DFT results

According to HSE06, a Ni_Ir center in PdIrLa₂ (space group Fm3̄m) (on 1 of 8 sublattice sites) has a substitution energy of 1.02 eV.
According to LDA, Pb₆Se₂SBr₆ (space group C2/m) has a mean electron effective mass of 0.26 m_e.
At the GGA-PBEsol level, a Mg_Au⁰ center (9-fold site) in Au₄Mg₆Sr (space group P6̄m2) (calculated in a cell of 33 atoms) shows a density of states within about 0.4 eV of the Fermi level of 0.448 states/eV per atom.
At the GGA-PBEsol level, CoZnMg₂F₈ (space group P1̄) shows a volume of 11.3 Å³/atom.
According to r²SCAN, a N_O center (site 2 of 3) in WLa₂O₆ (space group P2₁/c) (on 1 of 24 sublattice sites) has a net spin moment of the cell of 1 μB and a largest spin moment on one atom of 0.702 μB.
According to r²SCAN, Ga substituting for Zr in Zr3O (space group R-3c) (1 in 24) has a lattice constant a of 5.644 Å, a lattice constant c of 15.54 Å, a mean distance from the doped site to its 2 nearest neighbours of 2.681 Å and a change in volume per atom of -0.570 %.
According to r²SCAN, Zr substituting for Hf in HfNiAuAl (space group P-3m1) (1 in 8) has a density of states within about 0.4 eV of the Fermi level of 0.417 states/eV per atom.
At the GGA-PBEsol level, Pb5MgSe3S3 (space group P4/mmm) (remark: doubtful: the gap is so narrow that the bands may be inverted) shows a hole mass (harmonic mean over directions) of 0.118 m_e.
At the GGA-PBEsol level, Sn₂SrTe₃ (space group Pmc2₁) shows a computed band gap of 0.34 eV.
According to PET-OMat-S (machine-learned potential), Tl₂Li₃Br₅ (space group C2/m) has a shear modulus (Hill average) of 7.65 GPa, a Young's modulus (Hill average) of 19.83 GPa, a Poisson's ratio (Hill average) of 0.295, a longitudinal speed of sound in a polycrystal of 2.349 km/s, a transverse speed of sound in a polycrystal of 1.266 km/s and an elastic Debye temperature of 137.2 K.
According to r²SCAN, a v_Zn⁰ center in ZnCaBaSb₂ (space group Cmc2₁) (30-site supercell, all Δμ = 0 relative to the elemental phases) has a formation energy of 1.71 eV.
When undoped PbSe (Fm-3m) is measured, the band gap is 0.27 eV (powder, diffuse reflectance). According to HSE06, a Hf_Pb center in B1 PbSe (12.5% Hf-doped) has a computed widest gap near the Fermi level of 0.877 eV and a computed gap between filled and empty levels of 0.000 eV.